DFT results

| Compound | Space group | Case | Functional | Remark | Result | lab value |
|---|---|---|---|---|---|---|
| AlBa2O6Sb | P4/mmm, #123 | - | PBEsol | without LO-TO splitting | highest optical phonon frequency at Γ 673 cm-1 | - |
| InMnO3 | P63/mmc | -2.4% biaxial strain in the (0001) plane, other dimensions held | PBE+U | not the ground state | net magnetization 0.80 μB/atom | - |
| indium sesquioxide | P3_121, #152 | -1% (11-20) biaxial strain | r2SCAN | - | calculated VBM–CBM gap 0.86 eV | unstrained In2O3 (cubic, Ia-3): band gap 2.6 eV (indirect, forbidden) |
| Hg2SeTe | Pmc21 | - | SevenNet-0 (machine-learned potential) | - | formation energy -0.20 eV per atom | - |
| HfTi3Si3Ge | Pm | - | PET-OMAD-S (machine-learned potential) | - | B_0 141 GPa | - |
| Cu2ZnSnO4 | P4mm | at 1.5 GPa | PBE+D3(BJ) | - | atomic volume 13.4 Å^3/atom | - |
| Co2PtNi | P4/mmm | - | RPBE | - | formation energy -0.07 eV per atom | - |
| cubic perovskite barium titanium oxide | - | applied [110]–[001] shear of +3.6% | LDA | - | nearest-neighbor distance averaged over all atoms 2.130 Å; minimum distance from O to its nearest neighbors 1.973 Å; maximum first-shell bond length around oxygen 1.973 Å | - |
| zirconium orthogermanate | R-3m, #166 | applied [1-100]–[0001] shear of +1.2% | r2SCAN | - | conduction-band effective mass 0.73 m₀ | - |
| AgAlO2 | P63/mmc | - | PBEsol | - | minimum optical phonon frequency ω_min at the Γ point (imaginary modes negative) 48.59 cm-1; mean electronic dielectric constant ε_∞ 5.950; isotropically averaged refractive index n(λ → ∞) 2.439; birefringence n_∥ − n_⊥ relative to the optic axis -0.174 | - |
| ordered ZnS0.75Te0.25 | Cm, #8 | P = 2 GPa | PBE | doubtful | reciprocal of the direction-averaged inverse hole effective mass 0.337 m₀ | - |
| Hf2O6PbSr | Pmm2, #25 | - | SevenNet-l3i5+D3(BJ) (machine-learned potential) | - | formation energy -3.04 eV per atom | - |
| MgZnO2 | R-3m | - | HSE06@PBE | - | calculated lowest direct band-gap energy E_dir 4.542 eV | MgZnO2 (alloy, P63mc): band gap 4.5 eV (film) |
| GePb7 | P-43m | - | LDA | - | DOS within ~0.2 eV of E_F 0.279 states/eV per atom | - |
| TaCdSe2 | P-6m2 | - | rev-vdW-DF2 | - | formation energy -0.60 eV per atom | - |
| ordered Hg0.8Zn0.2Se | R3m, #160 | ε_[0001] = -2%, uniaxial | PBE | - | strain-induced change in total energy 2.178 meV/atom; stress along the uniaxial loading direction (positive for tension) -1.162 GPa | - |
| titanium(IV) oxide(B) | C2/m, #12 | - | rigid-ion Morse (force field) | doubtful: it relaxed to a cell whose proportions differ from the given one's by over 8% | atomic volume 12.3 Å^3/atom | TiO2 (P42/mnm): volume 10.41 Å³/atom (diffraction) |
| LaO6Pb2Ta | R3, #146 | - | PBEsol | - | atomic volume 15.6 Å^3/atom | - |
| CoPdRu2Si8 | R3m, #160 | P = 9 GPa | PBEsol | - | calculated VBM–CBM gap 0.00 eV | - |
| Cl6CsLiPb2 | P4/mmm, #123 | P = 3 GPa | PBE | - | lattice parameter a 5.447 Å; unit-cell parameter c 11.06 Å; ρ_calc 3.881 g/cm³; nearest-neighbor distance averaged over all atoms 2.934 Å; minimum distance from Pb to its nearest neighbors 2.692 Å; maximum first-shell bond length around lead 2.838 Å | - |
| Al2TaTi | Amm2, #38 | +1% (010) biaxial strain | PBEsol | - | calculated VBM–CBM gap 0.00 eV | - |
| Lu6Co2Sn | Immm | - | PBE | - | largest local spin magnetic moment μ_spin 0.000 μB | - |
| HfO6Pb2Ti | R3m, #160 | - | SevenNet-l3i5 (machine-learned potential) | - | atomic volume 13.7 Å^3/atom | - |
| Al4Te2SeS | P3m1 | +1.5% biaxial strain in the (0001) plane | PBE+D3(BJ) | - | strain-induced change in total energy 3.476 meV/atom; average in-plane normal stress (+ tensile, − compressive) 1.396 GPa | - |
| CoCuFe2 | P2/m, #10 | +1.2% (001) biaxial strain | PBE | - | lattice parameter a 4.472 Å; lattice parameter b 2.554 Å; unit-cell parameter c 4.402 Å; ρ_calc 8.246 g/cm³; nearest-neighbor distance averaged over all atoms 2.536 Å; minimum distance from Fe to its nearest neighbors 2.536 Å | - |
| dhcp Al | P63/mmc | started as P63/mmc | MACE-MPA-0 (machine-learned potential) | - | B_0 80 GPa | Al (Fm-3m): bulk modulus 70 GPa (approximate) |
| In3Al2GaP3As3 | Cm | -3% uniaxial strain along [001] | PBE | - | conduction-band effective mass 0.07 m₀ | - |
| FeNiPdPt | Pmmm, #47 | P = 16 GPa | PBEsol | - | calculated VBM–CBM gap 0.00 eV | - |
| AlO6RuSb2 | C2/m, #12 | P = 3 GPa | LDA | - | calculated VBM–CBM gap 0.00 eV | - |
| BrCd4PTe2 | Pmm2, #25 | - | PBE | doubtful: the gap is so narrow that the bands may be inverted | conduction-band effective mass 0.07 m₀ | - |
| epsilon-iron monosilicide | P2_13, #198 | - | HSE06 | doubtful: the step to a band edge, which was taken from another method's bands, may not hold here | calculated VBM–CBM gap 1.44 eV | band gap 0.07 eV (cubic B20, single crystal, infrared reflectivity) |
| O4SnTe | Cmmm, #65 | - | PBEsol | without LO-TO splitting | highest optical phonon frequency at Γ 651 cm-1 | - |